Calculated properties

## Fe<sub>5</sub>Ni (space group P-3m1, trigonal)
EAM (force field) results
VRH shear modulus G: 34.43 GPa
E<sub>VRH</sub>: 94.15 GPa
c<sub>11</sub>: 213.1 GPa
c<sub>12</sub>: 86.91 GPa
c<sub>13</sub>: 56.98 GPa
c<sub>33</sub>: 235.6 GPa

## Al<sub>3</sub>NPAs (space group P3m1, trigonal)
PBE results
K<sub>0</sub>: 89 GPa

## HgZn<sub>3</sub>S<sub>3</sub>Se (space group P3m1, trigonal)
r2SCAN results
remark: without LO-TO splitting
highest optical phonon frequency at Γ: 336 cm-1

## Ga<sub>7</sub>Te<sub>10</sub> (space group R32, rhombohedral), under biaxial strain of -2% in the (0001) plane
PBE results
strain perpendicular to the (0001) plane: 0.741 %

## ScYAl<sub>2</sub>O<sub>6</sub> (space group P4/mmm, tetragonal)
TPSS results
directional harmonic mean hole mass ⟨1/m<sub>h</sub>*⟩⁻¹: 0.704 m0

## InGaAlP<sub>3</sub> (space group Imm2, orthorhombic), under biaxial strain of +3% in the (001) plane
r2SCAN results
effective mass of electrons: 0.23 m0

## CsCl-type AuMg
PBE results
remark: doubtful
average Fermi velocity: 13.36 10⁵ m/s

## GeSi<sub>2</sub>N<sub>4</sub> (space group Imma, orthorhombic), under biaxial strain of +1.6% in the (001) plane
PBE results
E<sub>strained</sub> − E<sub>unstrained</sub>: 6.942 meV/atom
avg. in-plane stress (+ = tension): 7.472 GPa

## PbZnNCl (space group P3m1, trigonal), (0001) in-plane biaxial strain of +3%, no out-of-plane cell relaxation
TASK results
calculated direct band gap: 3.040 eV

## hexagonal ReB2 (space group P63/mmc), at 4 GPa
r2SCAN results
V/N: 9.0 Å3/atom
expt.: ReB2 (P63/mmc) at ambient pressure: volume 9.08 Å³/atom (diffraction)

## delafossite CuInO<sub>2</sub> (space group R-3m, rhombohedral)
PBE results
V/N: 14.2 Å3/atom
expt.: volume 13.60 Å³/atom (diffraction)

## SbTaBi2F2 (space group P-6m2)
optB88-vdW results
V/N: 20.9 Å3/atom

## Zn<sub>2</sub>HfSnO<sub>6</sub> (space group R3, rhombohedral), under biaxial strain of -2.4% in the (11-20) plane
LDA results
calculated direct band gap: 2.839 eV

## ordered MgSe<sub>0.25</sub>Te<sub>0.75</sub> (space group P-4m2, tetragonal), under biaxial strain of -0.75% in the (100) plane
TPSS results
E<sub>strained</sub> − E<sub>unstrained</sub>: 0.679 meV/atom
avg. in-plane stress (+ = tension): -0.442 GPa

## CdZnSn<sub>2</sub>O<sub>6</sub> (space group R3, rhombohedral), R3 chemical order, 100% hetero-pairs
PBEsol results
unit-cell edge length a: 5.405 Å
lattice parameter c: 14.09 Å
calculated density: 7.143 g/cc
mean nearest-neighbor separation: 2.058 Å

## cubic perovskite SrHfO<sub>3</sub>, 4 GPa
PBEsol results
V/N: 13.6 Å3/atom

## ordered InP<sub>0.2</sub>As<sub>0.8</sub> (space group Cm, monoclinic)
r2SCAN results
calculated density: 5.382 g/cc
mean nearest-neighbor separation: 2.611 Å
unit-cell edge length a: 14.23 Å
lattice parameter b: 4.293 Å
lattice parameter c: 10.51 Å
conventional-cell β: 119.5 deg

## In<sub>6</sub>TeSe<sub>2</sub>S<sub>3</sub> (space group Cm, monoclinic), -2.4% strain applied along the [100] axis
LDA results
remark: doubtful: the gap is so narrow that the bands may be inverted
effective mass of electrons: 0.07 m0

## In<sub>6</sub>AlP<sub>4</sub>As<sub>3</sub> (space group R3m, rhombohedral)
MACE-MPA-0 (machine-learned potential) results
ΔE<sub>f</sub>: -0.27 eV per atom

## CdHgTe2 (space group P3m1)
PBE results
V/N: 36.6 Å3/atom

## PbSiC<sub>2</sub> (space group P3m1, trigonal), under biaxial strain of -0.5% in the (10-10) plane
PET-OMat-S (machine-learned potential) results
E<sub>strained</sub> − E<sub>unstrained</sub>: 0.726 meV/atom
avg. in-plane stress (+ = tension): -1.643 GPa

## zinc-blende ZnS (space group F-43m, cubic), +0.5% strain applied along the [110] axis
HSE06@PBE results
calculated direct band gap: 3.129 eV
expt.: unstrained ZnS (β, F-43m): band gap 3.66 eV

## SrAl2HfO6 (space group P4/mmm), at 6 GPa
PBE results
directional harmonic mean hole mass ⟨1/m<sub>h</sub>*⟩⁻¹: 0.830 m0

## Ta<sub>2</sub>CrN<sub>3</sub> (space group P-6m2, hexagonal), 4 GPa
PBE results
DOS within ~0.2 eV of E<sub>F</sub>: 0.493 states/eV per atom